Relaxed structures from a DFT study of P on Dy's site in Dy2O3 (Ia-3)

They can include metastable forms and reference structures, such as a clean host or a free molecule. Learned potentials proposed many of the starting structures, and made any amorphous part.

A periodic cell (Dy31O48P, charge +2), relaxed in r2SCAN with forces of up to 0.40 eV/Å left:
80
Lattice="0 0 -10.5989 0 10.5989 0 10.5989 0 0" pbc="T T T"
Dy 5.315 10.569 -10.588
P 0.043 0.54 -10.479
Dy 7.908 2.316 -10.541
Dy 2.691 3.045 -10.53
O 0.754 9.997 -9.694
O 3.821 1.397 -9.567
O 6.803 3.908 -9.572
O 1.427 6.8 -9.561
O 9.877 1.419 -9.395
O 8.745 9.06 -9.307
O 1.047 3.866 -9.223
O 6.294 6.765 -9.246
O 4.125 9.153 -9.22
O 6.714 1.089 -9.077
O 3.905 4.27 -9.108
O 9.226 6.288 -9.125
Dy 10.433 7.985 -8.378
Dy 5.303 2.681 -8.282
Dy 2.275 5.378 -7.957
Dy 3.042 0.088 -7.901
Dy 7.591 5.311 -7.945
Dy 8.216 10.533 -7.882
Dy 0.072 2.705 -7.565
Dy 5.281 7.95 -7.632
O 1.395 1.038 -6.793
O 9.226 4.251 -6.816
O 3.918 6.359 -6.814
O 6.649 9.545 -6.757
O 4.253 1.473 -6.686
O 6.348 3.803 -6.683
O 0.994 6.832 -6.72
O 9.575 9.107 -6.628
O 9.149 1.405 -6.422
O 6.78 6.685 -6.365
O 3.804 9.25 -6.358
O 1.508 3.931 -6.347
Dy 10.587 0.003 -5.308
Dy 2.671 2.307 -5.257
Dy 7.954 2.972 -5.325
Dy 5.302 5.302 -5.311
Dy 10.581 5.334 -5.334
Dy 2.632 7.608 -5.336
Dy 7.955 8.266 -5.293
Dy 5.31 10.581 -5.258
O 3.833 3.907 -4.253
O 9.066 6.635 -4.269
O 1.513 9.251 -4.339
O 6.854 1.329 -4.23
O 9.577 3.777 -3.934
O 4.244 6.795 -3.95
O 6.388 9.109 -3.887
O 3.943 1.038 -3.793
O 1.079 1.48 -3.824
O 6.682 4.225 -3.834
O 1.372 6.315 -3.843
O 9.25 9.572 -3.792
Dy 5.343 2.631 -2.986
Dy 0.007 7.921 -2.998
Dy 3 5.294 -2.692
Dy 8.273 5.279 -2.668
Dy 2.294 10.486 -2.703
Dy 7.638 10.488 -2.627
Dy 0.023 2.728 -2.342
Dy 5.291 7.929 -2.326
O 1.265 8.917 -1.592
O 1.387 4.18 -1.534
O 6.634 6.3 -1.538
O 3.98 9.602 -1.507
O 6.505 1.487 -1.364
O 4.257 3.762 -1.372
O 9.535 6.754 -1.392
O 9.124 3.808 -1.064
O 3.785 6.664 -1.059
O 6.759 9.192 -1.055
O 9.537 0.456 -1.003
O 1.179 1.348 -0.633
Dy 2.643 8.272 -0.117
Dy 5.292 5.296 -0.025
Dy 10.597 5.328 -0.016
Dy 7.901 7.585 -0.013
